We ran HSE06+D3 on triclinic RuP4 and found that its V/N is 14.9 Å^3/atom. When it is measured, the volume is 15.44 Å³/atom (diffraction).
We ran r2SCAN+D3 on K2AgIn3Se6 (C2/c) and found that its V/N is 29.9 Å^3/atom. As measured, K2AgIn3Se6 (C2/c) has a volume of 29.69 Å³/atom (293 K, diffraction).
When brannerite-type MgV2O6 (C2/m) is calculated with optB86b-vdW, the V/N is 11.2 Å^3/atom. Measurements on it find a volume of 11.28 Å³/atom (diffraction).
When CdMoTeO6 (P-421m) is calculated with BEEF-vdW, the V/N is 15.4 Å^3/atom. Experimentally, it has a volume of 14.07 Å³/atom (293 K, diffraction).
When CaCl2-type CaBr2 (Pnnm) is calculated with r2SCAN+D4, the V/N is 32.5 Å^3/atom. Measurements on CaBr2 (Pnnm) find a volume of 32.74 Å³/atom (diffraction).
We ran AM05 on orthorhombic I (Cmce) (remark: it relaxed far from the starting structure) and found that its V/N is 93.4 Å^3/atom. Measurements on it find a volume of 41.15 Å³/atom (100 K, diffraction).
When FeBr2 (P-3m1) is calculated with RPBE (remark: it relaxed far from the starting structure), the V/N is 33.1 Å^3/atom. Experiment gives it a volume of 25.63 Å³/atom (293 K, diffraction).
We ran MS2 on filled skutterudite LaOs4Sb12 and found that its V/N is 23.8 Å^3/atom.
We ran DFT-PBEsol on rhombohedral Bi (R-3m) and found that its V/N is 34.4 Å^3/atom. Measurements on it find a volume of 35.38 Å³/atom (diffraction).
When Na2CdGe2S6 (Cc) is calculated with MS2, the V/N is 24.2 Å^3/atom. As measured, it has a volume of 23.99 Å³/atom (296 K, diffraction).
We ran optB88-vdW on tetragonal BaTiO3 (P4mm) and found that its V/N is 13.1 Å^3/atom. In the lab, it shows a volume of 12.81 Å³/atom (298 K, diffraction).
When Rb2CO3 (P21/c) is calculated with PBE0, the V/N is 18.8 Å^3/atom. Measurements on it find a volume of 17.97 Å³/atom (diffraction).